Calculated properties

TM gives FeNi$_{2}$Cu [P4/mmm, tetragonal] (cell parameters taken from FePd$_{2}$Cu) a magnetic moment per atom of 1.02 Bohr magnetons per atom.

CAM-B3LYP predicts that Tl$_{2}$MnSnTe$_{4}$ [I$\bar{4}$2m, tetragonal] has a magnetic moment per atom of 0.00 Bohr magnetons per atom.

PBEsol gives CdRhF$_{6}$ [R$\bar{3}$, rhombohedral] a magnetic moment per atom of 0.12 Bohr magnetons per atom.

r2SCAN gives Ni2PdIn [P4/mmm] (on the lattice of Ni2AuIn) a magnetic moment per atom of 0.21 Bohr magnetons per atom.

r2SCAN predicts that Ca2EuZn2Ga [I4/mmm] has a magnetic moment per atom of 1.18 Bohr magnetons per atom.

PBEsol gives Mn$_{3}$Pb [Pm$\bar{3}$m, cubic] (remark: not the ground state) a magnetic moment per atom of 1.80 Bohr magnetons per atom.

HSE06 predicts that Ti2CoSi [F-43m] (on the lattice of Ti2CoGa) (remark: doubtful) has a magnetic moment per atom of 0.75 Bohr magnetons per atom.

BLYP gives CrFePd8Au2 [Fmmm] (remark: not the ground state) a magnetic moment per atom of 0.58 Bohr magnetons per atom.

r2SCAN gives CeCuGe [P63/mmc] (-0.8% biaxial strain in the (0001) plane) a magnetic moment per atom of 0.35 Bohr magnetons per atom. Measurements on unstrained CeCuGe (P63/mmc) find a saturation moment per atom of 0.4 μB (powder, 4.2 K, magnetization to 35 T extrapolated to zero field).

HSE06 predicts that thortveitite-type cobalt pyroarsenate (pressurized to 5 GPa) has a magnetic moment per atom of 0.55 Bohr magnetons per atom.

r2SCAN gives MoCr$_{2}$Al [Fm$\bar{3}$m, cubic] (remark: doubtful) a magnetic moment per atom of 0.75 Bohr magnetons per atom.

rev-vdW-DF2 predicts that Ti$_{2}$Ta$_{4}$CN$_{5}$ [P3m1, trigonal] has a magnetic moment per atom of 0.10 Bohr magnetons per atom.